Compound, Symmetry, System, Theory, Remark, Atomic volume [A^3/atom], measured
cubic Ba2FeO6W, Fm-3m, -, PET-OMat-S (machine-learned potential), -, 14.2, volume 13.46 Å³/atom (diffraction)
rhombohedral Hg2S3Te2Zn3, R3m, -, DFT-LDA, -, 24.3, -
cubic F6InMg, Fm-3m, -, HSE06 hybrid DFT, -, 16.5, -
orthorhombic MgNiSc, Cmcm, -, r²SCAN+SOC, -, 17.4, -
InAl4SbAs4, Imm2, -, TM, -, 24.8, -
tetragonal BaMn2Sb2, I4/mmm, uniaxially strained by +3% along [100], MACE-MPA-0 (machine-learned potential), not the ground state, 26.5, -
cubic In2Rh, Fm-3m, -, r2SCAN meta-GGA, -, 21.0, -
rock-salt indium phosphide, -, uniaxially strained by -0.75% along [111], GFN1-xTB (tight binding), -, 20.0, unstrained InP (F-43m): volume 25.27 Å³/atom (diffraction)